Volume: theory against experiment

NdRuSi2 (P21/m). In the lab it is 18.17 Å³/atom (diffraction). Calculations give 18.48 Å³/atom with r²SCAN and 18.65 Å³/atom with GGA-PBE.

vacancy-ordered double perovskite Cs2GeCl6 (Fm-3m). Measurements give 29.56 Å³/atom (diffraction). Calculations give 32.04 Å³/atom with HSE, 26.7 Å³/atom with LDA, 30.55 Å³/atom with r²SCAN, 32.94 Å³/atom with SevenNet-l3i5 (machine-learned potential), 30.38 Å³/atom with MACE-MPA-0+D3(BJ) (machine-learned potential), 29.54 Å³/atom with GGA-PBEsol, 32.98 Å³/atom with GGA-PBE and 33.47 Å³/atom with MACE-MPA-0 (machine-learned potential).

KTbMo2O8 (Pbcn). In the lab it is 15.33 Å³/atom (100 K, diffraction). Calculations give 15.55 Å³/atom with r²SCAN.

CsBi3S5 (Pnma). Measurements give 28.82 Å³/atom (diffraction). Calculations give 28.86 Å³/atom with r²SCAN+rVV10.

KNaSiF6 (Pnma). In the lab it is 13.94 Å³/atom (diffraction). Calculations give 13.45 Å³/atom with r²SCAN and 13.01 Å³/atom with r²SCAN+rVV10.

P4O10 (R3c). In the lab it is 14.59 Å³/atom (diffraction). Calculations give 17.23 Å³/atom with r²SCAN.

TlSmW2O8 (C2/c). Measurements give 13.82 Å³/atom (diffraction). Calculations give 13.51 Å³/atom with r²SCAN+rVV10, 13.82 Å³/atom with HSE and 13.72 Å³/atom with r²SCAN.

Y3Si3O10F (P21/c). In the lab it is 12.29 Å³/atom (diffraction). Calculations give 12.4 Å³/atom with r²SCAN.

BaMgP2O7 (P21/c). Experiment gives 13.47 Å³/atom (diffraction). Calculations give 13.59 Å³/atom with r²SCAN.

C5H12F5N2P (Cc). Measurements give 9.04 Å³/atom (173 K, diffraction). Calculations give 8.35 Å³/atom with r²SCAN+rVV10.

C4H7N3O3 (P21/c). In the lab it is 9.28 Å³/atom (173 K, diffraction) and 8.67 Å³/atom (293 K, diffraction). Calculations give 8.67 Å³/atom with r²SCAN+rVV10.

naphthalene (C10H8). Measurements give 10.22 Å³/atom (173 K, diffraction). Calculations give 9.09 Å³/atom with r²SCAN+rVV10, 8.528 Å³/atom with LDA, 9.068 Å³/atom with vdW-DF3-opt2, 9.201 Å³/atom with HSE06+D3(BJ), 9.305 Å³/atom with r²SCAN+D3(BJ)-ATM, 9.314 Å³/atom with PET-MAD-S 1.6+D3(BJ) (machine-learned potential), 8.977 Å³/atom with SevenNet-0+D3(BJ) (machine-learned potential) and 8.781 Å³/atom with PBEsol+D3(BJ).